Computed values

GGA-PBEsol gives SrCa2Sb2 [P-3m1] a total (electronic + ionic) dielectric constant of 14.3.

r2SCAN-L predicts that Y$_4$RuNi$_3$ [No. 123] has a density of states within about 0.2 eV of the Fermi energy of 0.559 states/eV per atom.

r²SCAN gives YAgOSe [No. 129] a volume of 18.3 Å³ per atom.

HLE17 gives wurtzite-stannite Cu$_2$CdSiS$_4$ (uniaxially strained by -1.5% along [010]) a calculated bandgap of 1.97 eV. Measurements on unstrained Cu2CdSiS4 (wurtz-stannite, Pmn21) find a band gap of 2.45 eV (300 K, indirect).

optB88-vdW predicts that CdCuOS [No. 129] (ε$_{biax}$ = -1.5% in the (100) plane) has a calculated bandgap of 0.00 eV.

GGA-PBEsol gives SiC [No. 136] a volume of 10.8 Å³ per atom. Measurements on SiC (24-layer polytype, R3m) find a volume of 10.37 Å³/atom (diffraction).

PET-MAD-S 1.6 (machine-learned potential) gives CuGeAsSe [R3m] a volume of 21.9 Å³ per atom.

rMS-RPBEl predicts that K2AsBr5 [No. 5] (remark: doubtful) has a conduction-band effective mass of 1.19 m_e.

PBEsol+SOC predicts that MoMn$_2$Al [No. 225] (-4.5% biaxial strain in (001), no Poisson relaxation) has a magnetic moment of 0.26 μB/atom.

DFT-LDA predicts that GaTaO$_4$ [No. 65] has a wavenumber of the lowest-lying optical phonon at the Brillouin zone centre (negative if imaginary) of 103.1 1/cm.

LDA (VWN) gives ordered Ba$_{0.5}$Sr$_{0.5}$InO$_3$ [No. 225] a density of states within about 0.4 eV of the Fermi energy of 0.835 states/eV per atom.

GGA-PBEsol gives VMo2 [C2/m] (remark: without LO-TO splitting) a highest-frequency Γ mode without LO–TO splitting of 283 1/cm.

r2SCAN+rVV10 gives TaMoSe2Te2 [P3m1] (+1.6% biaxial strain in the (0001) plane) a wavenumber of the lowest-lying optical phonon at the Brillouin zone centre (negative if imaginary) of 19.52 1/cm.

GGA-PBEsol gives Be$_3$CdSe$_2$Te$_2$ [No. 42] a conduction-band effective mass of 0.33 m_e.

r2SCAN+D4 predicts that ordered ZnSe$_{0.25}$Te$_{0.75}$ [No. 25] has a heat of formation of -0.61 eV atom⁻¹.

r²SCAN gives Ba2AlNbO6 [Fm-3m] (+3% uniaxial strain along [111]) a volume of 12.9 Å³ per atom.

GGA-PBEsol gives Ti3N2 [R-3c] a phonon-induced electrical resistivity parallel to the basal plane at 300 K of 39.15 μΩ·cm, a c-axis resistivity due to electron-phonon scattering at 300 K of 25.99 μΩ·cm, a λ$_e$-ph of 0.290 and a mean free path of electrons at 300 K of 6.131 nm.

DFT-LDA predicts that GaBP$_2$ [No. 115] (+2.4% biaxial strain in (110), no Poisson relaxation) has a calculated bandgap of 0.15 eV.

r²SCAN predicts that Ga$_5$N$_2$As$_2$Sb [No. 160] (ε$_{biax}$ = -1% in the (0001) plane) has an E(ε) − E(0) of 2.147 meV per atom and an average of the two in-plane principal stresses (tension taken as positive) of -1.813 GPa.

TASK predicts that Zn$_2$HgBiI$_3$ [No. 6] (remark: doubtful: the gap is so narrow that the bands may be inverted) has a conduction-band effective mass of 0.07 m_e.

r2SCAN+rVV10 predicts that SrRhO$_6$I [No. 149] has a conduction-band effective mass of 0.92 m_e.

PET-MAD-S 1.6 (machine-learned potential) gives Hg$_3$Zn$_3$SeTe$_5$ [No. 156] a Voigt–Reuss–Hill shear modulus of 17.24 GPa, a Hill Young's modulus E$_H$ of 45.72 GPa, a c$_{11}$ of 64.38 GPa, a c$_{12}$ of 32.98 GPa, a c$_{13}$ of 28.27 GPa and a c$_{33}$ of 88.06 GPa.

HSE predicts that ordered Cd$_{0.4}$Zn$_{0.6}$S$_{0.8}$Se$_{0.2}$ [No. 119] has a volume of 22.6 Å³ per atom.

SCAN gives Sr$_2$GaNbO$_6$ [No. 87] a calculated bandgap of 3.90 eV. Experiment gives it a band gap of 3.8 eV (powder, diffuse reflectance).